How well do first-principles methods describe Cs2Bi2ZnSe5 (Pnma)?

Volume
- calculated, r2SCAN+rVV10: 32.59 Å³/atom
- experiment: 32.58 Å³/atom (153 K, diffraction)